Computed values

Calculations on ZnMg5TeS2Se3 [No. 1] with PET-OMat-S+D3(BJ) (machine-learned potential) yield a polycrystalline transverse sound velocity of 2.196 km/s and a θ_D from elastic constants of 251.6 K.
With MS-PBEl, we obtain for magnesium scandium vanadium nitride (MgScV2N) [No. 123] an atomic volume of 14.5 A^3/atom.
Calculations on gold silicide (Au4Si) [No. 229] with r2SCAN yield a density of states within about 0.2 eV of the Fermi energy of 0.272 states/eV per atom.
Calculations on yttrium aluminum gallium selenide (Y6AlGaSe4) [No. 12] ((001) biaxial strain, ε = +1%) with PET-OMAD-S (machine-learned potential) yield an atomic volume of 24.2 A^3/atom.
Calculations on InZnCsBr2Cl4 [No. 5] with PBEsol yield a polycrystalline transverse sound velocity of 1.305 km/s and a θ_D from elastic constants of 136.7 K.
Calculations on Ga2CuIr2VTi2 [No. 115] with HSE06 yield a density of states within about 0.2 eV of the Fermi energy of 0.166 states/eV per atom, a spin polarization near the Fermi level of 46.36 % and a highest spin moment of any atom of 2.342 μB.
With PET-MAD-S 1.6 (machine-learned potential), we obtain for Ge3C [No. 186] a bulk modulus B_0 of 95 GPa.
With PBEsol on HSE06 bands + SOC, we obtain for InSi3C3N [Pm] a direction-averaged μ_e at 300 K of 382.3 cm²/(V s) and a directionally averaged hole mobility at 300 K of 56.19 cm²/(V s).
Experiment gives Sr3Fe2O5 (Immm) at ambient pressure an ordered moment of 2.76 μB (for Fe, 1.4 K, neutron powder diffraction). Calculations on strontium iron oxide (Sr3Fe2O5) [No. 71] (P = 6 GPa) with PBEsol yield a density of states within about 0.2 eV of the Fermi energy of 0.448 states/eV per atom, a spin polarization near the Fermi level of -68.92 % and a highest spin moment of any atom of 2.133 μB.
Calculations on yttrium nitride (Y2N) [No. 166] with rVV10 yield a unit cell dimension a of 3.524 angstrom, a lattice parameter c of 35.49 angstrom, a D_calc of 5.006 g/cc and a mean nearest-neighbor separation of 2.443 angstrom.
With r2SCAN, we obtain for Ga2SbBi [No. 122] an atomic volume of 30.4 A^3/atom.
Calculations on CaIr2O6 [P-31m] with PBEsol yield an elastic tensor component C13 of 67.37 GPa, an elastic tensor component C33 of 91.48 GPa, an elastic tensor component C44 of 41.81 GPa, a highest spin moment of any atom of 0.459 μB, a ν (Hill average) of 0.323 and a longitudinal sound velocity v_l (polycrystalline) of 4.572 km/s.